Calculated properties

BEEF-vdW predicts that Hf3TiCN3 (P4/mmm) (fixed Hf3ZrCN3 cell) has a computed band gap of 0.00 eV.
HSE12s gives WZrS2Se2 (P3m1) a computed band gap of 0.00 eV.
HSE06+D3(BJ) predicts that Y2H2SeS3 (Pm) ([010] axis strained by +1.5%, remaining dimensions unchanged) has a computed band gap of 2.84 eV.
MN12-SX gives In3AlP2As2 (R3m) a computed band gap of 0.83 eV.
HSE gives Au2AgZn (P4/mmm) (at 4 GPa) a computed band gap of 0.00 eV.
r²SCAN predicts that Cd2HgZnS4 (R3m) (under uniaxial strain of +1% in the [1-100] direction) has a computed band gap of 0.96 eV.
HSE gives Al2ScSn (P4/mmm) a computed band gap of 0.00 eV.
TM gives LiO (P42/mnm) a computed band gap of 3.23 eV. Experiment gives LiO (P63/mmc) an optical gap of 3.0 eV (powder, 295 K, UV/Vis diffuse reflectance).
SOGGA predicts that BaTiN2 (I-42d) has a computed band gap of 1.76 eV.
B1WC predicts that Ba3OS2 (P-3m1) (+2.4% uniaxial strain along [1-100], other dimensions held) has a computed band gap of 3.05 eV.
r²SCAN predicts that CsRb2WO3F3 (R3) has a computed band gap of 5.04 eV.
HSE predicts that CoSiO3 (Pmma) has a computed band gap of 3.63 eV.
PBEsol+SOC predicts that WRuCu2 (I-4m2) has a computed band gap of 0.00 eV.
HSE predicts that Sc2TeS (R-3m) (fixed Y2TeS cell) has a computed band gap of 0.00 eV.
r²SCAN+SOC predicts that CuSe2 (P63/mmc) has a computed band gap of 0.00 eV. Measurements on CuSe2 (phase not stated) find a band gap of 0 eV (a metal, no gap).
HISS gives ScGaZnO4 (R3m) ((0001)-plane biaxial strain: +1.5%) a computed band gap of 5.17 eV.
PBEsol+DMFT gives Zr3TiN4 (Pmm2) a computed band gap of 0.00 eV.
GW (G0W0 from PBEsol) gives Ba4Sn3O10 (I4/mmm) a computed band gap of 2.94 eV.
optB86b-vdW predicts that Ta2Si (I4/mcm) ((110)-plane biaxial strain: +2.4%) has a computed band gap of 0.00 eV. In the lab, unstrained Ta2Si (I4/mcm) shows a band gap of 0 eV (metallic, no gap).
r²SCANh predicts that In2SnTeO8 (Cmmm) (at p = 4 GPa) has a computed band gap of 2.57 eV.
r²SCAN+SOC gives Mg2YZn3 (P4/mmm) a computed band gap of 0.00 eV.
HSE12 gives Ta4ZnPd5 (Cmmm) a computed band gap of 0.00 eV.
HSE gives LaAuAsH (P3m1) a computed band gap of 0.82 eV.
HSE predicts that Sn3Se4TeS (Cm) has a computed band gap of 1.06 eV.
HSE06+D3(BJ) gives TiPtSSe3 (Pm) ((100) plane strained biaxially by +1.5%, remaining dimensions unchanged) a computed band gap of 0.32 eV.
HSE gives CdS (P63mc) (at 6 GPa) a computed band gap of 2.41 eV. As measured, CdS (phase not stated) at ambient pressure has a band gap of 2.42 eV (direct, bulk).
HSE predicts that wolframite-type InVO4 (P2/c) ((001)-plane biaxial strain: +1.5%) has a computed band gap of 3.03 eV.
DD-PBE0+SOC predicts that chalcopyrite MgSiP2 has a computed band gap of 2.02 eV. In the lab, MgSiP2 (I-42d) shows a band gap of 2.34 eV (chalcopyrite, UV-vis-NIR transmittance).
HSE gives TaSi (I41/amd) (fixed TaAl cell) a computed band gap of 0.00 eV.
HSE12 gives Rh2CuAl4 (P4/mmm) a computed band gap of 0.00 eV.
HSE12s gives HfZrS4 (C2/m) (under uniaxial strain of -1.5% in the [010] direction) a computed band gap of 1.57 eV.
HSE predicts that IrRhP2S2 (P21) has a computed band gap of 2.53 eV.